Computed values

Task: estimate the r2SCAN result for Zr incorporated on the Ti sublattice (Zr_Ti) (site 2 of 3) in Ti3WAl2C2 in P3m1 (1 in 12).
Answer: cell parameter a 3.048 Å, unit-cell edge length c 13.71 Å, doped-site bond distance d_avg, averaged over the 3 nearest neighbours 2.230 Å and relative variation of the volume per atom 1.615 %

Task: estimate the r2SCAN result for Cl incorporated on the P sublattice (Cl_P) in Ti5SbP2 in I4/mcm (25% Cl).
Answer: cell parameter a 6.606 Å, unit-cell edge length c 11.71 Å, doped-site bond distance d_avg, averaged over the 9 nearest neighbours 2.635 Å and relative variation of the volume per atom 0.861 %

Q: What does r2SCAN give for Ca incorporated on the Sr sublattice (Ca_Sr) in SrAg4Zn in P3m1 (1 in 9)?
A: The cell parameter a is 5.734 Å, the unit-cell edge length c is 4.418 Å, the doped-site bond distance d_avg, averaged over the 18 nearest neighbours is 3.487 Å and the relative variation of the volume per atom is -0.457 %.

Q: What does r2SCAN+D3(BJ) give for Hf4TaSe10 in P-3m1?
A: The cell parameter a is 3.700 Å and the unit-cell edge length c is 31.06 Å.

Q: What does r2SCAN give for Ti incorporated on the Nb sublattice (Ti_Nb) (7-fold site) in Nb5Se4 in I4/m (1 in 15)?
A: The cell parameter a is 9.913 Å, the unit-cell edge length c is 3.463 Å, the doped-site bond distance d_avg, averaged over the 7 nearest neighbours is 2.695 Å and the relative variation of the volume per atom is -0.247 %.

Task: estimate the r2SCAN result for Ga3InAs3Sb in Cm.
Answer: cell parameter a 7.219 Å, b lattice parameter 4.174 Å, unit-cell edge length c 13.86 Å, density 5.415 g/cc, average nearest-neighbor distance ⟨dNN⟩ 2.489 Å and average distance between In and its 4 nearest neighbours 2.653 Å

Task: estimate the r2SCAN result for Cu incorporated on the Ir sublattice (Cu_Ir) in Y5Ir2 in P-1 (1 in 8).
Answer: cell parameter a 6.542 Å, b lattice parameter 7.172 Å, unit-cell edge length c 8.596 Å, doped-site bond distance d_avg, averaged over the 8 nearest neighbours 3.008 Å and relative variation of the volume per atom 0.366 %

Task: estimate the PBEsol result for In incorporated on the Sn sublattice (In_Sn) in Sn2OFBr in C2/m (1 in 12).
Answer: cell parameter a 5.636 Å, b lattice parameter 12.31 Å, unit-cell edge length c 5.669 Å, doped-site bond distance d_avg, averaged over the 4 nearest neighbours 2.325 Å and relative variation of the volume per atom -0.375 %

Task: estimate the r2SCAN result for Li incorporated on the Mg sublattice (Li_Mg) in MgTaRuIr in F-43m (1 in 8).
Answer: cell parameter a 6.218 Å, doped-site bond distance d_avg, averaged over the 8 nearest neighbours 2.674 Å and relative variation of the volume per atom -0.796 %

Q: What does r2SCAN give for Bi incorporated on the Sn sublattice (Bi_Sn) in SnSi4 in C2/m (1 in 6)?
A: The cell parameter a is 13.30 Å, the b lattice parameter is 4.006 Å, the unit-cell edge length c is 9.802 Å, the doped-site bond distance d_avg, averaged over the 4 nearest neighbours is 2.692 Å and the relative variation of the volume per atom is 0.465 %.

Task: estimate the r2SCAN result for Hg incorporated on the Ag sublattice (Hg_Ag) in rock-salt AgCl in Fm-3m (1 in 16).
Answer: cell parameter a 5.573 Å, doped-site bond distance d_avg, averaged over the 6 nearest neighbours 2.942 Å and relative variation of the volume per atom 1.544 %

Q: What does r2SCAN+rVV10 give for Mo3VSe4Te4 in P1?
A: The cell parameter a is 3.427 Å, the b lattice parameter is 5.962 Å and the unit-cell edge length c is 13.94 Å.

Task: estimate the r2SCAN result for Si incorporated on the P sublattice (Si_P) in AgZnPS4 in I-4 (1 in 5).
Answer: cell parameter a 5.806 Å, unit-cell edge length c 9.212 Å, doped-site bond distance d_avg, averaged over the 4 nearest neighbours 2.124 Å and relative variation of the volume per atom 0.085 %

Task: estimate the r2SCAN result for HfVBi in I4/mmm.
Answer: cell parameter a 4.370 Å, unit-cell edge length c 13.53 Å, density 11.27 g/cc, average nearest-neighbor distance ⟨dNN⟩ 2.817 Å, average distance between V and its 4 nearest neighbours 2.763 Å and average distance between Hf and its 4 nearest neighbours 2.763 Å

Q: What does r2SCAN give for La2BiS in R-3m?
A: The cell parameter a is 4.443 Å and the unit-cell edge length c is 21.72 Å.

Task: estimate the r2SCAN result for CsCl-type MnPd (remark: not the ground state).
Answer: cell parameter a 3.112 Å
Experiment gives it a = 3.15 Å (diffraction).

Q: What does r2SCAN give for Pb substituting for Mg (13-fold site) in Mg2Hf2Pt3 in R3m (1 in 8)?
A: The cell parameter a is 4.545 Å, the unit-cell edge length c is 22.07 Å, the doped-site bond distance d_avg, averaged over the 13 nearest neighbours is 3.060 Å and the relative variation of the volume per atom is 1.685 %.

Q: What does PBEsol give for a (10-10) film of MoVC2 (about 10 Å thick)?
A: The cell parameter a is 2.867 Å, the b lattice parameter is 5.458 Å, the average nearest-neighbor distance ⟨dNN⟩ is 2.066 Å and the out-of-plane distance between the outermost atoms is 8.524 Å.

Task: estimate the r2SCAN result for Pb incorporated on the Cr sublattice (Pb_Cr) (site 2 of 2) in GeCr2VSe6 in R3 (1 in 8).
Answer: cell parameter a 6.508 Å, unit-cell edge length c 17.56 Å, doped-site bond distance d_avg, averaged over the 6 nearest neighbours 2.847 Å and relative variation of the volume per atom 3.342 %

Q: What does r2SCAN give for Hg incorporated on the Mg sublattice (Hg_Mg) in MgCdZn2Se4 in Pmm2 (1 in 4)?
A: The cell parameter a is 4.126 Å, the b lattice parameter is 4.130 Å, the unit-cell edge length c is 11.84 Å, the doped-site bond distance d_avg, averaged over the 4 nearest neighbours is 2.658 Å and the relative variation of the volume per atom is 0.720 %.

Q: What does PBEsol give for Pb substituting for Fe in L12 Fe3Ga in Pm-3m (1 in 24)?
A: The cell parameter a is 3.636 Å, the doped-site bond distance d_avg, averaged over the 12 nearest neighbours is 2.694 Å and the relative variation of the volume per atom is 3.166 %.

Q: What does r2SCAN give for In2PSb in P21/m?
A: The cell parameter a is 3.198 Å, the b lattice parameter is 5.584 Å, the unit-cell edge length c is 10.88 Å, the density is 6.535 g/cc, the average nearest-neighbor distance ⟨dNN⟩ is 2.802 Å and the β (conventional cell) is 90.18 degrees.

Task: estimate the r2SCAN+D3(BJ) result for 2H-NbSe2 in P63/mmc.
Answer: cell parameter a 3.459 Å
Measurements on it find a = 3.444, c = 12.552 Å (2Ha-NbS2 type).

Task: estimate the r2SCAN result for Ti substituting for Ga in In3GaP3As in Amm2 (1 in 4).
Answer: cell parameter a 4.156 Å, b lattice parameter 8.292 Å, unit-cell edge length c 11.67 Å, doped-site bond distance d_avg, averaged over the 4 nearest neighbours 2.494 Å and relative variation of the volume per atom 0.664 %